Calculated properties

Compound & Space group & Case & Method & Remark & Result & experiment \\
\hline
tetragonal SrCaTi2O6 & No. 123 & with the lattice vectors of SrCaZr2O6 & DFT (PBE) & doubtful & orientationally averaged effective hole mass (harmonic average) 1.358 m_0 & - \\
Au & Im-3m & - & RPBE & - & atomic volume 19 Å³/atom & Au (Fm-3m): volume 16.88 Å³/atom (293 K, diffraction) \\
monoclinic TaVO5 & No. 6 & - & DFT (PBEsol) & - & computed direct band gap 1.477 eV & - \\
hexagonal WMo3Se8 & No. 187 & +4.5% shear, axes [0001] and [11-20] & DFT-LDA & - & computed direct band gap 1.409 eV & - \\
trigonal TaW2MoS8 & No. 156 & +3% uniaxial deformation along [1-100], cell otherwise fixed & PBE+D3(BJ) & - & electronic density of states near the Fermi level (within about 0.4 eV) 0.174 states/eV per atom; strain energy E_s 10.67 meV per atom; uniaxial stress σ (positive in tension) 6.404 GPa & - \\
monoclinic Ge2Sc2Te5 & No. 8 & - & DFT (PBE) & - & E_f -0.7 eV per atom & - \\
trigonal HfTiVN3 & No. 156 & - & DFT (r2SCAN) & - & a-axis lattice constant 3.069 angstrom; lattice constant c 7.327 angstrom; ρ 8.874 g/cm³; nearest-neighbor distance averaged over all atoms 2.134 angstrom & - \\
rhombohedral Al3GaO6 & No. 146 & 4 GPa & DFT (PBEsol) & without LO-TO splitting & highest phonon wavenumber at q = 0 (without LO–TO splitting) 735 1/cm & - \\